Q: What does LDA give for aluminium tetraoxycarbide (Al₄CO₄) in Cmc2₁, orthorhombic ([010]–[100] shear strain: +6.75%)?
A: The m_e* is 0.39 m0.

Q: What does PBEsol give for Pd₅Ag₂As in I4/mmm, tetragonal ((110) plane strained biaxially by -2.25%)?
A: The D(E) averaged from about 0.2 eV below to about 0.2 eV above E_F is 0.488 states/eV per atom, the strain energy per atom is 5.484 meV per atom and the avg. in-plane stress (+ = tension) is -2.288 GPa.

Q: What does r2SCAN+D3(BJ) give for SiSe2 in Ibam (at 4 GPa)?
A: The calculated direct gap E_g,dir is 2.052 eV.

Q: What does vdW-DF2 give for C₄H₄N₈O₂ in P2₁/c, monoclinic?
A: The calculated direct gap E_g,dir is 2.339 eV.

Task: estimate the HSE06 result for Ca₃GeO in Imma, orthorhombic (under uniaxial strain of +0.75% in the [010] direction).
Answer: longest Ca–neighbour distance in the first coordination sphere 2.386 Å and average lateral strain -0.131 %

Q: What does PET-MAD-S 1.6 (machine-learned potential) give for PbCdSn₂Se₄ in Cccm, orthorhombic?
A: The polycrystalline transverse sound velocity is 1.903 km s⁻¹ and the elastic Debye temperature θ_D is 211.2 K.

Task: estimate the LDA result for C₅H₃Cl₂HgI₂P in C2/c, monoclinic.
Answer: direction-averaged hole mass m_h (harmonic mean) 0.709 m0

Task: estimate the LDA result for hafnium tungstate (HfW₂O₈) in P-3m1, trigonal.
Answer: m_e* 0.81 m0

Q: What does r²SCAN give for Ba₂ZnAsSb in Cmc2₁, orthorhombic (remark: doubtful: the gap is so narrow that the bands may be inverted)?
A: The direction-averaged hole mass m_h (harmonic mean) is 0.229 m0.

Experiment gives unstrained Ag (P63/mmc) a volume of 18.04 Å³/atom (diffraction).
Q: What does MACE-MPA-0 (machine-learned potential) give for 4H-metallic silver (under uniaxial strain of -2% in the [0001] direction)?
A: The cell volume per atom is 17.9 A^3/atom.

Q: What does r2SCAN-L give for TiSiC₂ in R3m, rhombohedral?
A: The calculated direct gap E_g,dir is 1.498 eV.

Q: What does LDA give for Li₂Ba₇Cd₂P₁₂O₄₀ in P-1, triclinic (remark: doubtful: it includes the strain energy of another functional's geometry)?
A: The E_f is -2.83 eV atom⁻¹.